DFT results

| formula | symmetry | system | theory | remark | highest phonon wavenumber at q = 0 (without LO–TO splitting) [cm⁻¹] | experimental value |
|---|---|---|---|---|---|---|
| RhPt intermetallic | I4$_{1}$/amd | - | PBEsol | without LO-TO splitting | 222 | - |
| cubic BAs | F$\bar{4}$3m | -1.5% [001] uniaxial strain | HISS | without LO-TO splitting | 749 | unstrained BAs (zinc blende, F-43m): highest zone-centre phonon 698 cm⁻¹ (single crystal, 294 K, Raman spectroscopy) |
| SrCdAg$_{5}$ intermetallic | I$\bar{4}$m2 | - | r2SCAN | without LO-TO splitting | 182 | - |
| pyrite-type SiO2 | Pa-3 | - | AM05 | without LO-TO splitting | 808 | SiO2 (P42/mnm): highest zone-centre phonon 966.2 cm⁻¹ (Raman) |
| BiAsTe | C2/m | pressure: 1 GPa | LDA | without LO-TO splitting | 207 | - |
| TaWRu intermetallic | Amm2 | - | SevenNet-0 (machine-learned potential) | without LO-TO splitting | 190 | - |
| RuCoNiAl$_{3}$ intermetallic | P4mm | - | r2SCAN | without LO-TO splitting | 407 | - |
| Mo$_{3}$SnS$_{7}$Te | P3m1 | -0.5% [1$\bar{1}$00] uniaxial strain | r2SCAN+D3(BJ) | without LO-TO splitting | 449 | - |
| r-BN | - | (0001) biaxial strain, ε = -1% | r2SCAN+rVV10 | without LO-TO splitting | 1421 | unstrained BN (rhombohedral, ABC stacking, R3m): highest zone-centre phonon 1366 cm⁻¹ (powder, Raman spectroscopy) |
| Ba$_{2}$La$_{2}$InGa$_{3}$Al$_{4}$ | I4mm | at the lattice parameters of Ba$_{2}$Sr$_{2}$InGa$_{3}$Al$_{4}$ | PET-OMat-S (machine-learned potential) | without LO-TO splitting | 258 | - |
| SrCaNCl | R-3m | - | r2SCAN+D4 | without LO-TO splitting | 491 | - |
| M-YTaO$_{4}$ | - | +3% [100] uniaxial strain | PBEsol | without LO-TO splitting | 794 | unstrained YTaO4 (C2/c): highest zone-centre phonon 825 cm⁻¹ (powder, Raman at room temperature) |
| LiCdTeI | R3m | - | PET-OMat-S+D3(BJ) (machine-learned potential) | without LO-TO splitting | 316 | - |
| LaGe5 | Immm | - | PET-OMat-S (machine-learned potential) | without LO-TO splitting | 205 | - |
| indium aluminum antimonide InAl$_{4}$Sb$_{5}$ | I$\bar{4}$m2 | - | r2SCAN+D3(BJ) | without LO-TO splitting | 340 | - |
| Mg2CdHgS2Se2 | Pmm2 | +3% biaxial strain in the (010) plane | PBEsol | without LO-TO splitting | 304 | - |